r²SCAN+D4 gives (C<sub>2</sub>H<sub>3</sub>NCl<sub>2</sub>)(C<sub>3</sub>N<sub>3</sub>Cl<sub>3</sub>)(Cl<sub>2</sub>) (space group P1, No. 1) a computed least direct gap of 3.42 eV. DFT-r2SCAN gives MgHfN2 (space group R-3m) a volume of 11.2 Å³/atom. DFT-r2SCAN predicts that NbTl<sub>7</sub>Se<sub>2</sub> (niobium thallium selenide) (space group P-6m2, No. 187) has a magnetic moment of 0.00 μB/atom. r²SCANh predicts that silver difluoride (space group Cmce, No. 64) has a computed band gap of 2.05 eV. Experiment gives AgF2 (alpha-AgF2, Pbca) a band gap of 2.2 eV (ceramic, spectroscopic ellipsometry). DFT-r2SCAN predicts that cobalt metaborate (space group I-4, No. 82) has a volume of 8.3 Å³/atom. DFT-PBE predicts that MoNi9 (space group P-1) has a formation energy of -0.01 eV/atom. DFT-HSE06 gives LiLa<sub>2</sub>TaO<sub>6</sub> (lithium lanthanum tantalum oxide) (space group R-3, No. 148) a computed band gap of 5.78 eV. r²SCAN+U+rVV10 gives Li3V2Mo4O11 (space group C2/m) a density of 5.28 g/cm³, an energy above competing phases of 124 meV/atom and a states at Fermi level of 0.14 per eV per atom. DFT-r2SCAN predicts that CuTaF<sub>8</sub> (copper tantalum fluoride) (space group C2/m, No. 12) (non-spin-polarized) has a density of 5.17 g/cm³ and a cohesive energy of 4.47 eV/atom. DFT-r2SCAN gives Ti<sub>4</sub>NbS<sub>5</sub> (titanium niobium sulfide) (space group P-6m2, No. 187) a shear modulus of 110 GPa and a Young's modulus of 268 GPa. DFT (LDA) predicts that UPS (space group P4/nmm, No. 129) has a density of 9.55 g/cm³ and a states at Fermi level of 1.47 per eV per atom. DFT-r2SCAN gives Gd<sub>3</sub>Cu<sub>4</sub>Ge<sub>4</sub> (gadolinium copper germanide) (space group Immm, No. 71) a density of 8.60 g/cm³, an energy above competing phases of -11 meV/atom, a cohesive energy of 4.57 eV/atom and a states at Fermi level of 0.20 per eV per atom. As measured, it has a density of 8.2 g/cm³ (Gd6Cu8Ge8 type).